Computed values

According to DFT-PBEsol, tetragonal FeIrNi6 (P4/mmm, #123) has a density of states within about 0.2 eV of the Fermi level of 1.476 states/eV per atom, a spin polarisation near the Fermi level of -46.43 %, a largest spin moment on one atom of 2.869 μB, an orbital moment of the most magnetic element of 0.044 μB, a shear modulus (Hill average) of 100.2 GPa and a Young's modulus (Hill average) of 263.1 GPa.
At the MACE-MPA-0 (machine-learned potential) level, Sc2TiBiO6 (R3) (remark: without LO-TO splitting) shows a highest zone-center phonon frequency of 563 cm⁻¹.
At the rVV10 level, triclinic C31H27NO (P1, #1) shows a lattice constant a of 7.143 Å, a lattice constant b of 9.299 Å, a lattice constant c of 18.25 Å, a density of 1.302 g/cm³, a mean distance to the nearest neighbour of 1.143 Å and a shortest distance from N to its first shell of neighbours of 1.475 Å. When C31H27NO (P1) is measured, a = 7.284, b = 9.462, c = 18.426 Å (single crystal, single-crystal X-ray diffraction, on the paper's own axes).
At the PET-OMat-S (machine-learned potential) level, tetragonal AlCr8 (I4/mmm, #139) (-1% uniaxial strain along [001]) shows a volume of 11.8 Å³ per atom.
According to MS-PBEl, orthorhombic Pd2Ru3Ta3 (Pmmm, #47) (-1.5% biaxial strain in the (100) plane) has a density of states within about 0.2 eV of the Fermi level of 0.701 states/eV per atom.
At the DFT (LDA) level, monoclinic BiLaO6Pb2 (C2/m, #12) (on the lattice of Ba2LaBiO6) shows a calculated band gap of 1.21 eV.
At the PBEsol+D3(BJ) level, zinc-blende magnesium selenide shows a volume of 25.4 Å³ per atom.
According to rSCAN, Ta (Fm-3m) has a density of states within about 0.2 eV of the Fermi level of 1.114 states/eV per atom and a mean Fermi velocity of 5.842 10⁵ m/s.
According to PET-OMAD-S (machine-learned potential), tetragonal ordered SrMg0.25Zn0.75 (I41/amd, #141) has a transverse speed of sound in a polycrystal of 2.137 km/s and an elastic Debye temperature of 227.8 K.
At the AM05 level, tetragonal NbO6Pb2Sn (P4/mmm, #123) shows a volume of 13.7 Å³ per atom.
According to MACE-MPA-0 (machine-learned potential), monoclinic CdHg3S3Se3Zn2 (Cm, #8) has a lowest optical phonon at the zone centre (negative if imaginary) of 19.31 cm⁻¹.
According to SevenNet-l3i5 (machine-learned potential), an atomically thin sheet of titanium(IV) sulfide (TiS2) (+1% biaxial strain in its plane) (remark: without LO-TO splitting) has a highest zone-center phonon frequency of 379 cm⁻¹.
According to DFT-HSE06, tetragonal AsTeU (P4/nmm, #129) (+3% biaxial strain in the (001) plane) has a density of states within about 0.2 eV of the Fermi level of 0.319 states/eV per atom, a spin polarisation near the Fermi level of 40.46 %, a largest spin moment on one atom of 2.064 μB, an energy relative to the unstrained cell of 23.93 meV/atom and a mean in-plane stress, positive in tension of 3.831 GPa. Experiment gives unstrained AsTeU (I4/mmm) an ordered moment of 1.29 μB (for U, neutron diffraction).
According to DFT-PBEsol, rhombohedral AsGa2In2Sb3 (R-3m, #166) (-0.75% uniaxial strain along [0001]) has an energy relative to the unstrained cell of 0.090 meV/atom and a uniaxial stress, positive in tension of -0.227 GPa.
At the DFT-PBEsol level, orthorhombic CrMnTi2Zr2 (Cmcm, #63) shows an elastic Debye temperature of 307.5 K.
At the DFT-HSE06 level, KNbO3 (Amm2) (at 7.5 GPa) shows a calculated smallest direct gap of 4.151 eV.
According to mBJ, wolframite indium orthotantalate (+1% biaxial strain in the (010) plane) has a hole mass (harmonic mean over directions) of 2.417 m_e.
At the DFT-r2SCAN level, orthorhombic Ni5Pd2Pt (Cmmm, #65) shows a density of states within about 0.2 eV of the Fermi level of 1.254 states/eV per atom, a spin polarisation near the Fermi level of -76.57 % and a largest spin moment on one atom of 0.893 μB.
At the PET-OMat-S (machine-learned potential) level, PtNi3S6 (R-3) (R-3 order with 50% unlike pairs) shows a transverse speed of sound in a polycrystal of 2.622 km/s and an elastic Debye temperature of 350.5 K.
According to SevenNet-0 (machine-learned potential), Ge2Cu3ZnO6 (P4mm) (remark: doubtful: it includes the strain energy of another functional's geometry) has a formation energy of -0.76 eV per atom.
At the rVV10 level, carbon dioxide phase III (at 6 GPa) (remark: doubtful: two programs disagree under rVV10) shows a calculated band gap of 6.17 eV.
At the DFT-HSE06 level, orthorhombic CaPb2Te3 (Immm, #71) shows a calculated band gap of 1.64 eV.
According to DFT-PBEsol, tetragonal AgCo4Ti5 (P4/mmm, #123) (+1.5% uniaxial strain along [110]) has a volume of 13.5 Å³ per atom.
At the rVV10 level, XeCl2 (I4/mmm) shows a lowest optical phonon at the zone centre (negative if imaginary) of 72.29 cm⁻¹.
According to DFT-HSE06, orthorhombic Cr3N4V4W (Amm2, #38) has a density of states within about 0.4 eV of the Fermi level of 0.340 states/eV per atom.
At the DFT-HSE06 level, orthorhombic CdMg2S2Te (Cmc21, #36) (+4.5% biaxial strain in the (001) plane, other dimensions held) shows a calculated smallest direct gap of 2.738 eV, an energy relative to the unstrained cell of 35.30 meV/atom and a mean in-plane stress, positive in tension of 4.384 GPa.
At the DFT-r2SCAN level, CsRbSnF6 (P312) shows a mean electron effective mass of 0.67 electron masses.
According to OFR2, orthorhombic CaCuO2 (Cmmm, #65) (+3% biaxial strain in the (010) plane) has a calculated band gap of 0.00 eV. When unstrained CaCuO2 (P4/mmm) is measured, the band gap is 1.5 eV.
According to DFT-r2SCAN, MnCo3Pt2Ni2 (P-4m2) (at 16 GPa) has a change in volume of -6.343 %.
At the DFT-PBEsol level, δ-dinickel silicide (-1.5% biaxial strain in the (100) plane) (remark: doubtful) shows an energy relative to the unstrained cell of 4.777 meV/atom.
At the HSE12s level, Nb3VCr2Co2 (Cmcm) shows a calculated band gap of 0.00 eV.
At the DFT-PBEsol level, tetragonal PTeU (I4/mmm, #139) shows a volume of 22.2 Å³ per atom. As measured, PTeU (I4/mmm) has a volume of 23.85 Å³/atom (diffraction).